Calculated properties

ordered Mg0.5Hg0.5S in P3m1 | DFT-LDA | electron band mass 0.11 m_e
CuZnHgBSe4 in I-4, under uniaxial strain of +1% in the [100] direction | PET-OMAD-S (machine-learned potential) | cell volume per atom 20.5 Å^3/atom
PdAu2CuIn2 in P3m1 | GGA-PBEsol | cell volume per atom 17.0 Å^3/atom
C18H4F4N4S4 in P-1, P = 2 GPa | HSE06+D3 | cell volume per atom 11.1 Å^3/atom; vs experiment: C18H4F4N4S4 (P-1) at ambient pressure: volume = 12.15 Å³/atom (93 K, diffraction)
Sc5HfLi4 in P4/mmm | GGA-PBEsol (remark: without LO-TO splitting) | highest Γ-point phonon frequency 382 1/cm
Ti2MnIr2PdAl2 in P-4m2 | HSE | computed band gap Eg 0.00 eV
ZrTi5AlAs2 in Amm2 | GGA-PBEsol | cell volume per atom 16.7 Å^3/atom
vanadium monoselenide in Cmcm, under uniaxial strain of -1.5% in the [010] direction | LDA+U | max. atomic spin moment ms 2.558 Bohr magnetons
La4GeAsTe2 in P2/m, +1% biaxial strain parallel to (010), zero out-of-plane strain | HSE | computed band gap Eg 0.00 eV
ordered In0.25Al0.75P0.75Sb0.25 in Pmm2, under uniaxial strain of +1% in the [001] direction | MACE-MPA-0 (machine-learned potential) | E(ε) − E(0) 0.435 meV/atom | uniaxial normal stress (compression negative) 0.597 GPa
CsH3Cu2S2O10 in C2/m | AM05 | formation energy per atom -1.17 eV atom⁻¹
tantalum diselenide in Fmm2, (010) biaxial strain, ε = -2% | r2SCAN+D3(BJ) | a-axis lattice constant 3.388 Å | b-axis length 13.10 Å | length of lattice vector c 5.835 Å | calculated density 8.693 g/cc | average nearest-neighbor distance 2.573 Å | minimum first-shell distance around Se 2.573 Å; vs experiment: unstrained TaSe2 (2H, P63/mmc): density = 8.66 g/cm³